- Sc5RbTe8 (No. 12): hybrid DFT (HSE06) atomic volume 32.0 A^3/atom
- V3LaO9 (No. 11): DFT (r2SCAN) atomic volume 13.3 A^3/atom
- IrSn (P6/mmm): DFT (r2SCAN) atomic volume 19.8 A^3/atom [experiment: IrSn (P63/mmc): volume 19.05 Å³/atom (diffraction)]
- CdAs2 (No. 96): r2SCAN+rVV10 atomic volume 23.5 A^3/atom
- SnPtLu (No. 189): DFT (r2SCAN) atomic volume 20.8 A^3/atom
- CuN3 (No. 141): r2SCAN+rVV10 atomic volume 11.4 A^3/atom
- Al2Mg3Sb4 (No. 15): hybrid DFT (HSE06) atomic volume 27.9 A^3/atom
- Y2C electride (R-3m): r2SCAN+D4 atomic volume 23.0 A^3/atom [experiment: volume 22.71 Å³/atom (diffraction)]
- Ti2AgLaO6 (No. 155): r2SCANh atomic volume 11.6 A^3/atom
- Sc2AsS (No. 141): DFT (r2SCAN) atomic volume 19.1 A^3/atom
- Al2CaO4 (No. 11): DFT (r2SCAN) atomic volume 10.3 A^3/atom [experiment: Al2CaO4 (P21/c): volume 12.73 Å³/atom (diffraction)]
- NiCoP4 (No. 10): DFT (r2SCAN) atomic volume 13.4 A^3/atom